Computed values

DFT (r2SCAN) gives MgScPtAu [F$\bar{4}$3m, no. 216] (on the lattice of MgScPtCu) (remark: without LO-TO splitting) a maximum zone-center phonon frequency (no LO-TO splitting) of 301 cm-1.

DFT (PBEsol) predicts that Cd$_{2}$Sn$_{3}$O$_{8}$ [C2/m, no. 12] (remark: without LO-TO splitting) has a maximum zone-center phonon frequency (no LO-TO splitting) of 636 cm-1.

DFT (r2SCAN) predicts that TiMoCu [P4/nmm, no. 129] has a volume of 14 Å^3/atom.

DFT (PBEsol) gives InBSb$_{2}$ [R3m, no. 160] a volume of 24 Å^3/atom.

WC predicts that B33 NiTi has an electronic density of states near the Fermi level (within about 0.2 eV) of 0.678 states/eV per atom and an average Fermi velocity of 2.174 10⁵ m/s.

SevenNet-0 (machine-learned potential) predicts that KSrHf$_{2}$O$_{6}$ [P4/mmm, no. 123] has a volume of 14 Å^3/atom.

DFT (r2SCAN) gives Ge₄SSeTe₂ [R3̄m, rhombohedral] a calculated density of 5.759 g/cm³, an average nearest-neighbour interatomic distance of 2.834 Å, a cell parameter a of 4.068 Å, a cell length c of 39.63 Å and a mean distance between the germanium site and the 6 closest atoms of 2.874 Å.

PBEsol+DMFT predicts that Hf2VIrO8 [Cmm2] (on the lattice of Hf2NbIrO8) has a theoretical E$_{g}$ of 0.0 eV.

DFT (PBEsol) gives NiAs-type magnesium telluride (+3% biaxial strain in the (11-20) plane, other dimensions held) a strain energy of 15.77 meV atom⁻¹ and a ⟨σ$_{∥}$⟩ (tension positive) of 3.052 GPa.

DFT (r2SCAN) predicts that Mg$_{2}$Zn$_{3}$O$_{5}$ [I$\bar{4}$m2, no. 119] (-3% biaxial strain in the (001) plane) has an out-of-plane strain ε$_{⊥}$ for the (001) orientation of 4.252 %.

PET-MAD-S 1.6 (machine-learned potential) gives AgAu$_{5}$Cd$_{2}$ [I4/mmm, no. 139] a bulk modulus K of 105 GPa.

DFT (PBEsol) predicts that Mg2CdZn2Te5 [I-4m2] (remark: without LO-TO splitting) has a maximum zone-center phonon frequency (no LO-TO splitting) of 293 cm-1.

DD-RSH-CAM gives BaCa3Se4 [P4/mmm] a theoretical direct band gap of 3.498 eV.

DFT (r2SCAN) gives BaCu$_{2}$Ga [R$\bar{3}$m, no. 166] a resistivity ρ at 300 K of 22 uOhm cm.

r²SCAN+D3(BJ) gives Ga$_{3}$TeSe$_{2}$ [Cm, no. 8] a cell parameter a of 16.60 Å, a lattice parameter b of 3.871 Å, a cell length c of 12.33 Å, a calculated density of 5.139 g/cm³, an average nearest-neighbour interatomic distance of 2.471 Å and a cell angle beta (conventional cell) of 126.2 °.

RPA@r²SCAN gives NbWIr$_{2}$ [Pmmm, no. 47] an E$_{f}$ of -0.4 eV atom⁻¹.

DFT (PBEsol) gives Ca$_{3}$AlO [Pm$\bar{3}$m, no. 221] (-0.5% uniaxial strain along [110]) (remark: doubtful: the k-mesh, or the interpolation on it, may be too coarse) a volume of 22 Å^3/atom.

hybrid DFT (HSE06) predicts that BVO$_{4}$ [I4$_{1}$/amd, no. 141] (on the lattice of BTaO4) has a theoretical direct band gap of 2.008 eV.

MACE-MPA-0 (machine-learned potential) gives V$_{6}$CoSe$_{2}$ [P$\bar{6}$2m, no. 189] a lowest ω$_{opt}$(Γ) (< 0 if imaginary) of 47.14 cm-1.

DD-RSH-CAM predicts that SrNbNO$_{2}$ [P4mm, no. 99] has a theoretical direct band gap of 4.348 eV. As measured, SrNbNO2 (perovskite, I4/mcm) has a band gap of 1.8 eV (powder, UV-vis diffuse reflectance spectroscopy).

r²SCAN+D3(BJ) gives ZnN$_{6}$ [P2$_{1}$/c, no. 14] a cell parameter a of 3.442 Å, a lattice parameter b of 16.08 Å, a cell length c of 7.318 Å, a calculated density of 2.633 g/cm³, an average nearest-neighbour interatomic distance of 1.277 Å and a cell angle beta (conventional cell) of 111.5 °. Experimentally, it has a = 3.459, b = 16.261 Å (experimental cell quoted from ICSD 430428, on the paper's own axes).

HLE17 predicts that Al$_{5}$N$_{2}$P$_{2}$As [R3m, no. 160] has an electronic density of states near the Fermi level (within about 0.2 eV) of 0.026 states/eV per atom.

hybrid DFT (HSE06) gives FeZn$_{3}$Te$_{4}$ [P$\bar{4}$2m, no. 111] a volume of 29 Å^3/atom.

optB86b-vdW predicts that Hg$_{6}$Se$_{2}$Te$_{3}$S [C2, no. 5] (remark: doubtful: it includes the strain energy of another functional's geometry) has an E$_{f}$ of 0.0 eV atom⁻¹.

DFT (r2SCAN) gives In2TeS [Pmn21] a cell parameter a of 4.211 Å, a lattice parameter b of 5.167 Å, a cell length c of 11.05 Å, a calculated density of 5.377 g/cm³, an average nearest-neighbour interatomic distance of 2.624 Å and a minimum first-shell coordination distance d$_{min}$ of S of 2.528 Å.

DFT (r2SCAN) gives AgTi$_{5}$ [P$\bar{6}$m2, no. 187] (remark: doubtful) a (ρλ)_c of 57.06 10⁻¹⁶ Ω m².

HISS gives Be2SnSiAs4 [I-4] a theoretical direct band gap of 1.938 eV, a harmonic average of the effective mass of holes over crystal directions of 0.218 m0, a G$_{VRH}$ of 58.78 GPa, a Young's modulus (Voigt–Reuss–Hill average) of 141.9 GPa, an elastic stiffness coefficient c$_{11}$ of 139.4 GPa and an elastic stiffness coefficient c$_{12}$ of 52.00 GPa.

DFT (LDA) predicts that Ga$_{2}$GeSe [I$\bar{4}$2d, no. 122] (at 4 GPa) (remark: without LO-TO splitting) has a maximum zone-center phonon frequency (no LO-TO splitting) of 315 cm-1.

DFT (PBEsol) gives Nb$_{4}$N$_{5}$ [I4/m, no. 87] (-0.75% uniaxial strain along [100]) (remark: without LO-TO splitting) a maximum zone-center phonon frequency (no LO-TO splitting) of 684 cm-1.

DFT (PBEsol) gives Ti$_{2}$GaC [R3m, no. 160] a θ$_{D}$^el of 622.9 K.

MS-PBEl gives A15 Ti$_{3}$Au a volume of 16 Å^3/atom. Experimentally, Ti3Au (Pm-3n) has a volume of 16.54 Å³/atom (diffraction).

PET-OMat-S (machine-learned potential) gives ZrTiV$_{4}$Mo$_{6}$ [C2/m, no. 12] (remark: without LO-TO splitting) a maximum zone-center phonon frequency (no LO-TO splitting) of 274 cm-1.